| Compound | Space group | System | Theory | Remark | Result | expt. |
|---|---|---|---|---|---|---|
| orthorhombic K2Ni3Se4 | Fddd, No. 70 | (010) slab, 7.8 Å thick | HISS | doubtful: it includes the strain energy of another functional's geometry | surface energy 1.0 J/m² | - |
| orthorhombic AlLa2Si | Amm2, No. 38 | (010) slab, 6.7 Å thick | PBEsol+SOC | - | work function 3.2 eV | - |
| ScVO4 | C2/c | Ru substituting for V, 1 in 4 | mBEEF | - | net spin moment of the cell 1 μB; largest spin moment on one atom 0.617 μB | - |
| orthorhombic LaScO3 | Pnma | Cd substituting for Sc, 1 in 8 | HSE06 hybrid DFT | doubtful: the cell isn't fully relaxed | computed widest gap near the Fermi level 4.542 eV; computed gap between filled and empty levels 0.459 eV; net spin moment of the cell 1 μB; largest spin moment on one atom 0.234 μB | undoped LaScO3 (Pnma): band gap = 6.0 eV (onset of optical conductivity) |
| orthorhombic BaCuMnSe3 | Cmcm, No. 63 | neutral manganese self-interstitial (Mn_i), supercell of 36 atoms | DFT (PBEsol) | - | density of states within about 0.4 eV of the Fermi level 0.327 states/eV per atom; spin polarisation near the Fermi level 79.24 %; net spin moment of the cell 31 μB; largest spin moment on one atom 3.977 μB | - |
| tetragonal AlCu2Sc3 | P4/mmm, No. 123 | (101) slab, 9.2 Å thick | PET-OMat-S (machine-learned potential) | - | surface energy 1.4 J/m² | - |
| tetragonal CaIr3Ti2 | P4/mmm, No. 123 | - | PET-MAD-S 1.6 (machine-learned potential) | - | lowest optical phonon at the zone centre (negative if imaginary) 62.73 cm⁻¹ | - |
| AlAsSiS | - | sheet | HSE06 hybrid DFT | - | computed widest gap near the Fermi level 2.431 eV; computed gap between filled and empty levels 2.431 eV | - |